- Sc2HfO (P6_3/mmc): SevenNet-0 (machine-learned potential) (remark: doubtful: it relaxed to a cell whose proportions differ from the given one's by over 8%; without LO-TO splitting) top zone-centre optical mode 299 cm-1
- CsO (Cmce), +1.5% uniaxial strain along [010]: PBEsol (remark: without LO-TO splitting) top zone-centre optical mode 836 cm-1; vs observed: unstrained CsO (Immm): highest zone-centre phonon = 742 cm⁻¹ (by Raman scattering)